Formula & Space group & System & Functional & Remark & Result & observed \\
\hline
Sn2Ge3SiN8 & Cm & +2.4% uniaxial strain along [001] & PBEsol & - & hole conductivity effective mass (directional harmonic mean) 0.829 m0; strain-induced change in total energy 6.449 meV atom⁻¹; uniaxial normal stress (compression negative) 8.036 GPa & - \\
AgCoAl & I4mm & - & MACE-MPA-0 (machine-learned potential) & without LO-TO splitting & highest optical phonon frequency at Γ 269 cm^-1 & - \\
MnFe3 & R-3m, No. 166 & - & MEAM (force field) & - & V/N 11.9 Å^3/atom & - \\
ordered Ta0.75Nb0.25C & I4/mmm, No. 139 & -2.25% uniaxial strain along [100], other dimensions held & optB88-vdW & - & mean density of states in a window of roughly ±0.2 eV centred on EF 0.310 states/eV per atom & - \\
SiSSe & P3m1, No. 156 & - & PBE+D3(BJ) & - & density 3.986 g/cm³; average nearest-neighbor distance 2.375 Å; a 3.375 Å; lattice parameter c 5.874 Å; average distance from the Si site to its 6 nearest neighbors 2.389 Å & SiSSe (phase not stated): density = 2.67 g/cm³ (orthorhombic, shock-synthesised, X-ray density) \\
t-Te & - & +3.6% uniaxial strain along [0001], other dimensions held & PBE & without LO-TO splitting & highest optical phonon frequency at Γ 125 cm^-1 & unstrained Te (P3221): highest zone-centre phonon = 142 cm⁻¹ (Raman) \\
CdFeSe2 & Cm, No. 8 & - & PBEsol & doubtful & mean density of states in a window of roughly ±0.4 eV centred on EF 0.745 states/eV per atom & - \\
SrCaTi2O6 & Cmmm & -2% biaxial strain in the (001) plane & PBE & - & V/N 11.6 Å^3/atom & - \\
ScBN2 & P-6m2, No. 187 & - & rev-vdW-DF2 & - & mean density of states in a window of roughly ±0.4 eV centred on EF 0.280 states/eV per atom & - \\
Nb & Im-3m & - & PBE & - & mean density of states in a window of roughly ±0.2 eV centred on EF 1.528 states/eV per atom; average electron speed at the Fermi level 5.569 10⁵ m/s & - \\
Zn7S4Se3 & R3m, No. 160 & -0.75% biaxial strain in the (0001) plane & PET-OMat-S (machine-learned potential) & - & strain-induced change in total energy 1.003 meV atom⁻¹; average in-plane stress (tensile positive) -1.007 GPa & - \\
Sn2AsBr & Amm2 & at 2 GPa & r2SCAN+rVV10 & - & computed electronic band gap 0.00 eV & - \\
TaW3S8 & Pmm2, No. 25 & - & GFN1-xTB (tight binding) & - & V/N 16.8 Å^3/atom & - \\
Sr2HfSnO6 & C2/m, No. 12 & - & HSE06 & - & computed electronic band gap 5.87 eV & - \\
Mg2Sb & Fm-3m, No. 225 & on the lattice of Mg2Pb & SevenNet-0 (machine-learned potential) & - & bulk elastic modulus 34 GPa & - \\
PtIrSi & Pm, No. 6 & - & MACE-MPA-0 (machine-learned potential) & - & V/N 14.4 Å^3/atom & - \\